Computed values

- YSeCl [Pmmn]: r²SCAN+U ΔSCF, scaled to measurement estimated energy of the first Ce³⁺ 4f–5d absorption band 3.09 eV
- Sr8Ga16S31 [P1]: PBEsol ΔSCF, scaled to measurement estimated energy of the first Ce³⁺ 4f–5d absorption band 3.04 eV
- Li3LuCl6 [C2]: r²SCAN+U ΔSCF, scaled to measurement estimated energy of the first Ce³⁺ 4f–5d absorption band 3.60 eV
- BaCa2Si3O9 [P-1]: r²SCAN+U ΔSCF, scaled to measurement estimated energy of the first Ce³⁺ 4f–5d absorption band 3.73 eV